MnRhGe (Ima2): theory against experiment

Volume
- calculated, DFT-PBE: 14.76 Å³/atom
- calculated, DFT (r2SCAN): 14.69 Å³/atom
- measured: 14.71 Å³/atom (diffraction)